Calculated properties

## BiZrBaNaO6 (P42/mmc, no. 131)
DFT-PBE results
V/N: 14.9 Å3/atom

## IrPt (Pm-3m)
DFT-PBEsol results
remark: doubtful: the cell is unstable against strain in DFT
c11: 77.44 GPa
c12: 434.4 GPa
c44: 216.2 GPa

## VTi (Cmmm, no. 65), cell parameters taken from TiNb
DFT (LDA) results
magnetization M: 0.00 μB/atom

## Ba2S3 (I41md, no. 109), +1.5% [001] uniaxial strain
HSE06@PBE results
computed minimum direct energy gap: 2.555 eV

## SnSiO4 (I-4, no. 82)
GW (G0W0 from PBE) results
computed minimum direct energy gap: 6.025 eV

## Mo4S3Se2Te3 (Pm, no. 6)
PBE+D3(BJ) results
computed minimum direct energy gap: 0.906 eV

## SiGe (P63/mmc, no. 194), -2.4% [11-20] uniaxial strain
Tersoff (force field) results
E_strain: 5.581 meV per atom
σ (uniaxial, tension positive): -3.442 GPa

## FeRuS4 (P2/m, no. 10), biaxially strained by +0.5% in the (010) plane
DFT-PBEsol results
largest Fe–ligand distance in the first coordination shell: 2.247 angstrom
strain perpendicular to the (010) plane: -0.318 %

## GeSi2C3 (P3m1, no. 156)
DFT (LDA) results
density of states within about 0.2 eV of the Fermi energy: 0.218 states/eV per atom

## Si2GeO6 (C222, no. 21), biaxially strained by +2% in the (001) plane
DFT (LDA) results
E_strain: 3.767 meV per atom
average in-plane normal stress (+ tensile, − compressive): 2.254 GPa

## RuBiO3 (Pm-3m)
PET-OMat-S (machine-learned potential) results
V/N: 12.6 Å3/atom

## sodium metasilicate (Na2SiO3) (Cmc21, no. 36), biaxially strained by -1.2% in the (010) plane
GLLB-SC results
remark: doubtful
directional harmonic mean hole mass ⟨1/mh*⟩⁻¹: 3.520 m_0

## silica (SiO2) (P6322, no. 182), biaxially strained by +2.4% in the (0001) plane
SevenNet-0+D3(BJ) (machine-learned potential) results
lowest q = 0 optical phonon frequency ν_opt (minus sign if imaginary): -43.58 cm⁻¹

## YRu3Si2 (P6/mmm)
DFT-PBE results
density of states within about 0.2 eV of the Fermi energy: 0.916 states/eV per atom

## IrTi3Si4 (Pm, no. 6), biaxially strained by -1% in the (001) plane
DFT-r2SCAN results
density of states within about 0.2 eV of the Fermi energy: 0.507 states/eV per atom
E_strain: 2.478 meV per atom
average in-plane normal stress (+ tensile, − compressive): -2.561 GPa

## potassium tantalate (KTaO3) (Pnma, no. 62)
HSE06@PBE results
computed energy gap: 3.52 eV
experimental value: KTaO3 (perovskite, cubic, Pm-3m): band gap 3.65 eV (77 K, second of two analyses, Faraday effect)

## Zn2HfGe (P4/mmm, no. 123)
DFT-PBEsol results
V/N: 15.8 Å3/atom

## W3CrN4 (R-3m, no. 166)
DFT-PBE results
V/N: 10.0 Å3/atom

## Pb2Pd2Yb (I4/mmm, no. 139)
PET-OMat-S (machine-learned potential) results
remark: doubtful: it relaxed to a cell whose proportions differ from the given one's by over 8%
lowest q = 0 optical phonon frequency ν_opt (minus sign if imaginary): -54.35 cm⁻¹

## gallium-I, biaxially strained by -3.6% in the (001) plane
RPBE results
lowest q = 0 optical phonon frequency ν_opt (minus sign if imaginary): 82.58 cm⁻¹

## rutile magnesium fluoride (P42/mnm, no. 136), biaxially strained by -2.4% in the (001) plane
DFT-PBE results
computed minimum direct energy gap: 7.218 eV
experimental value: unstrained MgF2 (P42/mnm): band gap 12.0 eV

## ZnCdH4 (Cmmm, no. 65)
SevenNet-l3i5 (machine-learned potential) results
V/N: 10.2 Å3/atom

## Sn2NiCu5 (Amm2, no. 38), -3% (010) biaxial strain, out-of-plane dimension fixed
PET-OMat-S (machine-learned potential) results
E_strain: 23.09 meV per atom
average in-plane normal stress (+ tensile, − compressive): -9.595 GPa

## AlScY2Ba4Se10 (Cm, no. 8)
DFT-r2SCAN results
V/N: 29.6 Å3/atom

## Sn2Au2CuAg (Cmcm, no. 63)
DFT-PBEsol results
lowest q = 0 optical phonon frequency ν_opt (minus sign if imaginary): 30.87 cm⁻¹

## TiSr2N2Br2 (I4/mmm, no. 139), +1.6% [001] uniaxial strain
DFT-PBE results
E_strain: 0.114 meV per atom
σ (uniaxial, tension positive): 0.111 GPa

## hafnium germanate (HfGeO4) (P-4m2, no. 115)
DFT-PBE results
remark: doubtful
directional harmonic mean hole mass ⟨1/mh*⟩⁻¹: 1.696 m_0

## Pt3TeS2Se3, sheet
PBE0@PBE results
EA: 3.88 eV

## Ni5Pt3Ge2Si2 (P3m1, no. 156)
DFT-PBEsol results
formation energy from the elements: -0.44 eV atom⁻¹

## diplatinum silicide (Pt2Si) (P63/mmc, no. 194), under an applied pressure of 6 GPa
DFT-PBEsol results
V/N: 14.2 Å3/atom
experimental value: Pt2Si (I4/mmm) at ambient pressure: volume 15.49 Å³/atom (diffraction)

## CdMgSTe (R3m)
PET-OMat-S (machine-learned potential) results
V/N: 29.5 Å3/atom

## ZrHfCaBaO6 (Pmmm, no. 47), under an applied pressure of 3 GPa
DFT-PBEsol results
V/N: 13.8 Å3/atom